Calculated properties

When KI (rocksalt, Fm-3m) at ambient pressure is measured, the band gap is 6.3 eV (80 K, direct, Γ15(3/2)-Γ1 interband threshold, optical absorption). With HSE06@PBE, we obtain for KI (P63/mmc) (at 3 GPa) a calculated smallest direct gap of 5.044 eV.
With PBE, we obtain for ordered Hf0.5Ti0.5Si (Cmmm) a volume of 16 A^3/atom.
Experiment gives unstrained Hg (P21/c) a volume of 45.13 Å³/atom (diffraction). With PBE, we obtain for mercury (P6/mmm) (+1.6% [0001] uniaxial strain) a volume of 30 A^3/atom.
In experiments on Ga1.5Al0.5O3 (alloy, monoclinic beta, C2/m), the band gap is 5.15 eV (film, XPS energy loss onset). With HSE06@PBE, we obtain for ordered Ga1.5Al0.5O3 (Cm) (-1.2% [010] uniaxial strain) a calculated smallest direct gap of 4.348 eV.
Calculations on ordered MgSe0.4Te0.6 (I-4m2) with LAK yield a volume of 31 A^3/atom.
With r2SCAN+D3(BJ), we obtain for Mo4S4SeTe3 (Pm) (+0.5% biaxial strain in the (001) plane) a hole effective mass mh* harmonically averaged over directions of 1.114 mₑ, a strain energy of 0.660 meV per atom and an average in-plane stress (σxx + σyy)/2 (tensile > 0) of 1.088 GPa.
With PBE, we obtain for NbScC2 (R-3m) a DOS near EF (about ±0.2 eV) of 0.158 states/eV per atom and an average vF of 5.421 10⁵ m/s.
In experiments on unstrained AlN (P63mc), the volume is 10.43 Å³/atom (diffraction). With r2SCAN, we obtain for layered hexagonal aluminum nitride ((10-10) plane strained biaxially by +1.5%) a volume of 10 A^3/atom.